ScCu2YTe4 [P2/m]; HSEsol; calculated energy band gap: 0.73 eV
Ti5O(AsO4)6 [R-3]; HSE; calculated energy band gap: 4.89 eV
Mg2CdS3 [I4/mmm]; HSE; calculated energy band gap: 2.26 eV
GaCuBaNa2Si3 [Pmn21]; HSE; calculated energy band gap: 0.61 eV
Zr2YLi7N6 [P-31m]; HSE; calculated energy band gap: 2.63 eV
MoCaS4 [C2/m]; HSE; calculated energy band gap: 1.90 eV
Mg5Rb5CsBr2Cl14 [Cmc21]; HSE; calculated energy band gap: 6.09 eV
W7PaInCa23O48 [P-1]; r2SCANh; calculated energy band gap: 4.12 eV
CaGeN2 [R-3m]; HSE; calculated energy band gap: 3.21 eV
TlRb3F4 [Pm-3m]; DD-RSH-CAM with spin-orbit coupling; calculated energy band gap: 6.92 eV
Gd2MgHfO6 [Ibca]; HSE; calculated energy band gap: 5.09 eV
CdPt2Ti [Pmmn]; r²SCAN; calculated energy band gap: 0.00 eV
Ba4Ga3TcO12 [Im-3m]; r²SCAN; calculated energy band gap: 0.72 eV
HfWC2 [R-3m]; r²SCAN; calculated energy band gap: 0.00 eV
α-PbO2 [Pbcn]; HSE; calculated energy band gap: 0.20 eV [experiment: PbO2 (β, P42/mnm): optical gap 1.7 eV]
ramsdellite TiO2 [Pnma]; r²SCAN; calculated energy band gap: 2.95 eV [experiment: TiO2 (anatase, I41/amd): band gap 3.2 eV]